Calculated properties

zinc-blende GaAs (F-43m) (+2.4% biaxial strain in the (001) plane, other dimensions held) was studied in GFN1-xTB (tight binding), where its energy relative to the unstrained cell equals 9.963 meV/atom and its mean in-plane stress, positive in tension equals 2.655 GPa.

Within PET-OMAD-S (machine-learned potential), strontium lead telluride (Sr3PbTe4) (Pm-3m) is found to have a volume of 35.4 Å³/atom.

Within PBE+D3(BJ), cubic BAs (F-43m) (+4.5% uniaxial strain along [111]) is found to have a hole mass (harmonic mean over directions) of 0.243 m_e, an energy relative to the unstrained cell of 26.63 meV/atom and a uniaxial stress, positive in tension of 13.53 GPa.

Within PET-OMAD-S (machine-learned potential), ZrTaAl2 (P4/mmm) is found to have an elastic constant C44 of 116.5 GPa, a Poisson's ratio (Hill average) of 0.293, a longitudinal speed of sound in a polycrystal of 5.222 km/s, a transverse speed of sound in a polycrystal of 2.826 km/s and an elastic Debye temperature of 362.2 K.

In the lab, unstrained HfB2 (AlB2 type, P6/mmm) shows a density of 11.2 g/cm³ (X-ray density). In the lab, unstrained HfB2 (C32, P6/mmm) shows a = 3.14, c = 3.47 Å. Within PBEsol, hexagonal HfB2 (uniaxial [0001] strain of -0.8%) is found to have a lattice constant a of 3.132 Å, a lattice constant c of 3.420 Å, a density of 11.44 g/cm³, a mean distance to the nearest neighbour of 2.035 Å, a shortest distance from B to its first shell of neighbours of 1.808 Å and a longest distance from B to its first shell of neighbours of 1.808 Å.

In the lab, unstrained LiZnN (F-43m) shows a band gap of 1.98 eV (photoacoustic spectroscopy). lithium zinc nitride (LiZnN) (F-43m) ((111)-plane biaxial strain: -1.5%) was studied in PBE0@PBE, where its calculated smallest direct gap equals 2.634 eV.

Within PW91, Cu3VSe4 (P-43m) is found to have a mean electron effective mass of 1.56 m_e.

Within LAK, intermetallic NiCuAl (I4mm) is found to have a density of states within about 0.2 eV of the Fermi level of 0.443 states/eV per atom, a mean Fermi velocity of 6.600 10⁵ m/s, a Drude plasma energy (mean over directions) of 6.911 eV, a Drude plasma energy (in the basal plane) of 6.864 eV, a Drude plasma energy (along c) of 7.003 eV and a resistivity times mean free path, ρλ (mean over directions) of 7.367 10⁻¹⁶ Ω m².

tantalum niobium carbide (TaNbC) (P3m1) ((1+1) SL) was studied in r²SCAN, where its density of states within about 0.4 eV of the Fermi level equals 0.307 states/eV per atom, its shear modulus (Hill average) equals 132.8 GPa, its Young's modulus (Hill average) equals 339.2 GPa, its highest zone-centre vibration of the computed cell equals 635.5 cm⁻¹, its Drude plasma energy (mean over directions) equals 3.362 eV and its Drude plasma energy (in the basal plane) equals 3.254 eV.

As measured, ZnTe (F-43m) has a thermal conductivity of 18 W/(m K) (300 K). zinc-blende ZnTe was studied in PET-MAD-S 1.6 (machine-learned potential), where its mean lattice thermal conductivity at 300 K equals 28.69 W/(m K) and its mean lattice thermal conductivity at 300 K with a single isotope of each element equals 30.20 W/(m K).

When YZn (Pm-3m) is measured, the volume is 22.90 Å³/atom (diffraction). Within PBEsol, B2 YZn (Pm-3m) is found to have a volume of 21.8 Å³/atom.

Within PBEsol, NaSbN2 (R-3m) is found to have a bulk modulus of 108 GPa.

Experiment gives NaF (cubic, Fm-3m) at ambient pressure a density of 2.79 g/cm³ (single crystal, 298 K). Experiment gives NaF (rock salt, Fm-3m) at ambient pressure a = 4.624 Å. Within PBEsol, rock-salt NaF (under 1.5 GPa pressure) is found to have a lattice constant a of 4.590 Å, a density of 2.883 g/cm³, a mean distance to the nearest neighbour of 2.295 Å, a shortest distance from Na to its first shell of neighbours of 2.295 Å, a longest distance from Na to its first shell of neighbours of 2.295 Å and a change in volume of -2.703 %.

AgCuPt (F-43m) was studied in r²SCAN, where its volume equals 16.5 Å³/atom.

zinc-blende AlAs (F-43m) (uniaxial [110] strain of +3%) was studied in GFN1-xTB (tight binding), where its energy relative to the unstrained cell equals 4.177 meV/atom and its uniaxial stress, positive in tension equals 2.002 GPa.

Within PBEsol, β-cristobalite SiO2 (I-42d) ((001)-plane biaxial strain: -1%) is found to have a hole mass (harmonic mean over directions) of 3.522 m_e, an energy relative to the unstrained cell of 0.677 meV/atom and a mean in-plane stress, positive in tension of -0.399 GPa.